Calculated properties

We ran PBEsol on an Al_Zn center in ordered Mg₀.₇₅Zn₀.₂₅S (space group P-6m2) (sublattice concentration 1/4) and found that its calculated widest gap near the Fermi level is 1.611 eV and its calculated gap between filled and empty levels is 0.000 eV.
When a v_Zn⁰ center in sphalerite ZnSe (periodic cell with 32 atoms) is calculated with PBEsol (remark: doubtful: the moment doesn't fit the electron count, so bands are partly filled on this k-mesh), the calculated widest gap near the Fermi level is 1.292 eV and the calculated gap between filled and empty levels is 0.000 eV. Measurements on undoped ZnSe (zincblende, F-43m) find a band gap of 2.82 eV (0 K).
We ran HSE06@PBE on cubic spinel In₂CdO₄ and found that its calculated widest gap near the Fermi level is 2.283 eV and its calculated gap between filled and empty levels is 2.283 eV.
When a Si_N center (site 2 of 3) in Al₅GaN₆ (space group P31m) (sublattice concentration 1/18) is calculated with HSE06, the calculated widest gap near the Fermi level is 2.053 eV, the calculated gap between filled and empty levels is 0.000 eV, the net spin moment of the cell is 1 μB and the largest spin moment on one atom is 0.234 μB.
When K2PO3F (space group Pnma) is calculated with r2SCAN+D3(BJ), the calculated widest gap near the Fermi level is 5.354 eV and the calculated gap between filled and empty levels is 5.354 eV.
When ordered Ge₀.₁Si₀.₉ (space group I-4) is calculated with PBE0@PBE, the calculated widest gap near the Fermi level is 1.713 eV and the calculated gap between filled and empty levels is 1.713 eV.
When a Ti_Bi center in Bi₂YO₄Cl (space group P4/mmm) (sublattice concentration 1/8) is calculated with PBE, the calculated widest gap near the Fermi level is 1.676 eV and the calculated gap between filled and empty levels is 0.028 eV. In the lab, undoped Bi2YO4Cl (P4/mmm) shows a band gap of 2.5 eV (powder, diffuse reflectance).
We ran HSE06@PBE on a Nb_Bi⁰ center in BiNbLi₂O₆ (space group R3) (periodic cell with 40 atoms) and found that its calculated widest gap near the Fermi level is 3.251 eV and its calculated gap between filled and empty levels is 3.251 eV.